According to HSEsol, Ga2SiTe (I-42d) has an enthalpy of formation of -0.2 eV atom⁻¹.
According to DFT (r2SCAN), the (010) surface of Cu2CdSiTeS3 (Cm) has a surface energy σ of 0.5 J m⁻².
At the DFT-PBEsol level, YCo2GaC (Cmcm) shows an atomic volume of 13 Å3/atom.
At the r2SCAN+DMFT at 600 K with a fixed double counting level, Ti2Cr3Pt3 (Pmmm) (double counting: fixed, bands: r2scan, kelvin: 600) shows a magnetic-ion contribution to the states at the poorer edge of the DMFT gap (0 if there is no gap or a wide band sets it) of 0.00 %.
At the r2SCAN+rVV10 level, the (010) surface of silicon nitride imide (Cmc2_1) shows a surface energy σ of 2.1 J m⁻².
According to r2SCAN with independent particles and HSE06's gap, where absorption reaches 1 per μm, Sr2AlO3F (P4/nmm) (gap: HSE06, wavelength: 589, thickness: 500) (remark: by direct transitions alone, 0.92 eV above the indirect gap) has a threshold energy hν for an absorption coefficient of 1 per micron of 5.99 eV.
At the r2SCAN+rVV10 level, MnSn4 (I4/mmm) (no spin) shows an atomic volume of 23 Å3/atom.
According to PBEsol+DMFT at 600 K with a fixed double counting, Y6FeSb2 (P-62m) has a magnetic-ion contribution to the states at the poorer edge of the DMFT gap (0 if there is no gap or a wide band sets it) of 0.00 % and a mean persistent Fe moment (DMFT) of 0.67 Bohr magnetons.
According to LDA against the same mixture relaxed again, LaMoO4 (C2/c) (compare: mixture) has a LDA decomposition energy (compound minus competing-phase mixture) of 53 meV atom⁻¹.
At the rev-vdW-DF2 level, elemental chlorine (Cmce) shows an atomic volume of 26 Å3/atom. When Cl (Cmce) is measured, the volume is 27.53 Å³/atom (22 K, diffraction).
At the r2SCAN+rVV10 level, Zn3BeSe4 (I-42m) shows an enthalpy of formation of -0.8 eV atom⁻¹.
At the hybrid DFT (HSE06) level, Sc3VO6 (R-3) shows a calculated minimum direct band gap of 2.96 eV, a ρ_calc of 4.09 g/cm3 and an energy relative to the most stable decomposition products of -1 meV atom⁻¹.